C18H4F4N4S4 (P-1): calculated and measured properties

### Volume
| source | value | notes |
|---|---|---|
| measured | 12.15 Å³/atom | 93 K, diffraction |
| r2SCAN+rVV10 | 11.8 Å³/atom | calculated |
| HSE06+D3 | 12.56 Å³/atom | calculated |
| r2SCAN+D4 | 12.06 Å³/atom | calculated |
| rVV10 | 11.97 Å³/atom | calculated |
| r2SCAN+D3(BJ) | 11.99 Å³/atom | calculated |